DFT results

[PET-OMAD-S (machine-learned potential)] ordered AlP0.25Sb0.75 (space group #25): formation energy per atom = -0.20 eV/atom
[GW (G0W0 from PBE)] zinc-blende ZnSe (space group F-43m), -2% uniaxial strain along [111]: computed smallest direct gap = 2.301 eV [measured: unstrained ZnSe (F-43m): band gap = 2.7 eV (bulk)]
[GGA-PBEsol] collinsite (Ca2MgH4P2O10), biaxially strained by +1% in the (001) plane: effective mass of electrons = 0.47 m₀
[TPSS] rock salt calcium oxide (space group #225), under 6 GPa pressure (remark: without LO-TO splitting): highest phonon wavenumber at q = 0 (without LO–TO splitting) = 313 cm^-1 [measured: CaO (Fm-3m) at ambient pressure: highest zone-centre phonon = 295 cm⁻¹ (infrared dielectric response)]
[HSE06@PBE] ordered W0.5Mo0.5Se2 (space group #187): computed smallest direct gap = 1.819 eV [measured: W0.5Mo0.5Se2 (alloy, P63/mmc): smallest direct gap = 1.6 eV (80 K, reflectance)]
[RPBE] GST124, 2D sheet, uniaxial strain of +1% parallel to the shortest primitive vector: ionization potential = 4.67 eV
[MACE-MPA-0 (machine-learned potential)] intermetallic MnFeCo3Ni3 (space group #99): formation energy per atom = -0.03 eV/atom
[DFT-LDA] InSbSe2Te (space group #160) (remark: without LO-TO splitting): highest phonon wavenumber at q = 0 (without LO–TO splitting) = 189 cm^-1
[DFT-LDA] Mn2FeCo (space group P4/mmm), +2% uniaxial strain along [001] (remark: doubtful: it includes the strain energy of another functional's geometry): E_strained − E_unstrained = 4.436 meV per atom
[GGA-PBE] intermetallic Ca2Ag3Ga3 (space group #6), biaxially strained by +3% in the (010) plane: a = 6.117 Å, unit-cell parameter b = 4.381 Å, unit cell dimension c = 7.318 Å, ρ_calc = 5.706 g cm⁻³, average nearest-neighbor distance = 2.884 Å, minimum first-shell distance around Ca = 3.190 Å
[MS2] L12 PdCu3, constrained to the AuCu3 lattice: near-Fermi-level density of states (DOS, window half-width ≈ 0.2 eV) = 0.379 states/eV per atom
[PET-OMat-S (machine-learned potential)] intermetallic WPt (space group #123), -4.5% [110] uniaxial strain, lateral dimensions fixed (remark: without LO-TO splitting): highest phonon wavenumber at q = 0 (without LO–TO splitting) = 178 cm^-1
[DFT-LDA] Sn5MgO6 (tin magnesium oxide) (space group #99), ε_biax = +2.25% in the (001) plane, all other strains zero: mh* (harmonic average over directions) = 1.543 m₀, E_strained − E_unstrained = 10.28 meV per atom, average in-plane normal stress (+ tensile, − compressive) = 4.183 GPa
[GGA-PBE] InSbSTe2, 2D sheet (remark: doubtful): CBM depth below vacuum = 5.59 eV
[rev-vdW-DF2] BaVO2S (space group #25), +1.5% uniaxial strain parallel to [010]: magnetization M = 0.17 μB per atom
[GGA-PBE] RuNi2Ge (space group Fm-3m), on the lattice of RuNi2Sn: near-Fermi-level density of states (DOS, window half-width ≈ 0.2 eV) = 1.399 states/eV per atom, ⟨vF⟩ = 2.128 10⁵ m/s, spin polarization near EF = -38.55 %, largest atomic spin magnetic moment = 0.924 Bohr magnetons
[r2SCAN meta-GGA] Ti2SSe3, sheet, on the lattice of Sn2SSe3: computed smallest direct gap = 0.968 eV
[MACE-MPA-0 (machine-learned potential)] Hf2ZrNiSi4 (hafnium zirconium nickel silicide) (space group #6): average volume per atom = 16.2 Å^3/atom
[HSE06@PBE] WSeTe (space group P63mc): computed band gap Eg = 1.05 eV
[Stillinger-Weber (force field)] ordered Cd0.5Zn0.5Se (space group #156): average volume per atom = 25.1 Å^3/atom
[GGA-PBE] Ge11C (space group P3m1): computed band gap Eg = 0.00 eV
[SCAN] intermetallic LaY (space group #187), ε_biax = +3.6% in the (0001) plane, all other strains zero: near-Fermi-level density of states (DOS, window half-width ≈ 0.2 eV) = 1.969 states/eV per atom, ⟨vF⟩ = 2.694 10⁵ m/s, average in-plane normal stress (+ tensile, − compressive) = 2.269 GPa
[GGA-PBEsol] InAuSb2 (indium gold antimonide) (space group #115): second-order elastic constant C13 = 49.65 GPa, second-order elastic constant C33 = 56.35 GPa, second-order elastic constant C44 = 7.55 GPa, Voigt-Reuss-Hill Poisson ratio ν_VRH = 0.442, polycrystalline longitudinal sound velocity = 2.879 km/s, isotropic aggregate VS = 0.928 km/s
[GGA-PBEsol] TaSi2C3 (space group P3m1), -1% biaxial strain in the (0001) plane: average volume per atom = 11.4 Å^3/atom